PBEsol run on O4 Ti1 Zr1 (Cmmm), -2.4% (100) biaxial strain, out-of-plane dimension fixed finished: computed smallest direct gap = 2.415 eV; vs measured: unstrained O4 Ti1 Zr1 (alloy, Pbcn): band gap 3.65 eV (diffuse reflectance at room temperature)
PET-OMAD-S (machine-learned potential) run on As2 In5 P3 (R3m) finished: C44 = 24.28 GPa, Voigt-Reuss-Hill Poisson ratio ν_VRH = 0.298, H_V (empirical estimate) = 4.238 GPa, polycrystalline P-wave velocity = 4.366 km/s, polycrystalline transverse sound velocity = 2.342 km/s, Debye temperature from elastic wave velocities = 261.1 K
PBE run on Mg1 Se2 Sn1 (P4/mmm) finished: unit cell dimension a = 4.123 angstrom, c = 5.825 angstrom, density ρ = 5.048 g/cm3, mean nearest-neighbor separation = 2.913 angstrom
MACE-MPA-0 (machine-learned potential) run on Mn3Co6Ga2Si (P-3m1) finished: Hill-averaged shear modulus G_H = 98.66 GPa, modulus of elasticity (Hill average) = 250.6 GPa, C11 = 347.7 GPa, C12 = 114.3 GPa, C13 = 81.97 GPa, C33 = 381.3 GPa
PBE run on B2 WMo, +1.5% (001) biaxial strain, out-of-plane dimension fixed finished: mean nearest-neighbor separation = 2.772 angstrom, shortest bond length from W to its first coordination sphere = 2.772 angstrom, longest W bond length in the first coordination shell = 2.772 angstrom
LDA run on MgAl2CGe (P3m1), -1.2% uniaxial strain along [0001] finished: DOS within ~0.2 eV of E_F = 0.173 states/eV per atom, strain-induced change in total energy = 0.549 meV atom⁻¹, uniaxial stress (+ tensile, − compressive) = -1.212 GPa
EAM (force field) run on hcp Fe (P63/mmc) finished: atomic volume = 12.3 Å³ per atom; vs measured: Fe (Im-3m): volume 11.70 Å³/atom (8 K, diffraction)
PBEsol run on anhydrite (CaSO4) (Cmcm), +1% (100) biaxial strain, out-of-plane dimension fixed (remark: doubtful) finished: orientationally averaged effective hole mass (harmonic average) = 3.617 m₀
r2SCAN run on As6 Ga3 In4 P1 (R3m), under uniaxial strain of -1.5% in the [0001] direction finished: atomic volume = 25.4 Å³ per atom
PET-OMat-S (machine-learned potential) run on Fe1 La4 Mn3 Si4 (Pmm2) finished: B_0 = 21 GPa
LDA run on W2S3Se, sheet, -1.5% uniaxial strain along a shortest lattice vector (remark: doubtful) finished: ionization potential = 5.55 eV
PET-OMAD-S (machine-learned potential) run on As3 Ge5 (P4/mmm), P4/mmm chemical order, 58% hetero-pairs finished: enthalpy of formation = 0.10 eV per atom
revPBE run on Ag2 Au1 Cu3 Sn2 (Pm), +0.5% equibiaxial strain in (001) finished: DOS within ~0.2 eV of E_F = 0.267 states/eV per atom
PBE+D3(BJ) run on Br3 I1 Mg2 (P3m1), at p = 3 GPa finished: relative volume variation = -10.31 %
PBEsol run on As3 Ga5 In1 P3 (Pm) finished: enthalpy of formation = -0.32 eV per atom
PBE run on Ga3AlN4 (Pm), -1.5% biaxial strain in the (001) plane finished: orientationally averaged effective hole mass (harmonic average) = 0.546 m₀, strain-induced change in total energy = 6.280 meV atom⁻¹, mean in-plane stress σ_∥ (positive = tensile) = -5.797 GPa
TPSS run on C5 Nb3 W3 (Cm), under uniaxial strain of +2.4% in the [100] direction finished: computed band gap = 0.00 eV
PET-OMAD-S (machine-learned potential) run on P4 S1 Ti2 (P-6m2) finished: lowest zone-center optical phonon frequency (negative if imaginary) = -224.9 cm^-1
PBEsol run on B2 CsCl, +0.5% equibiaxial strain in (111) (remark: without LO-TO splitting) finished: highest optical phonon frequency at Γ = 95 cm^-1; vs measured: CsCl (Pm-3m): highest zone-centre phonon 101 cm⁻¹ (film, far-infrared transmission)
rev-vdW-DF2 run on Mo1 Nb2 Se8 W1 (Pmm2) (remark: doubtful) finished: DOS within ~0.4 eV of E_F = 0.489 states/eV per atom
rSCAN run on Ge3 Na1 (Pm-3m) (remark: doubtful: the k-mesh, or the interpolation on it, may be too coarse) finished: DOS within ~0.2 eV of E_F = 0.371 states/eV per atom
PET-OMat-S (machine-learned potential) run on costibite CoSbS (Pmn21), -2% equibiaxial strain in (100) finished: atomic volume = 16.8 Å³ per atom; vs measured: unstrained CoSbS (Pmn21): volume 17.15 Å³/atom (diffraction)
r2SCAN run on Ni1 S1 (Fm-3m) finished: enthalpy of formation = -0.33 eV per atom; vs measured: Ni1 S1 (millerite, R3m): formation enthalpy -84.9 kJ/mol (298 K)
PET-OMat-S (machine-learned potential) run on O1 Zn1 (F-43m), +3% equibiaxial strain in (111) finished: atomic volume = 12.9 Å³ per atom; vs measured: unstrained O1 Zn1 (P63mc): volume 11.90 Å³/atom (293 K, diffraction)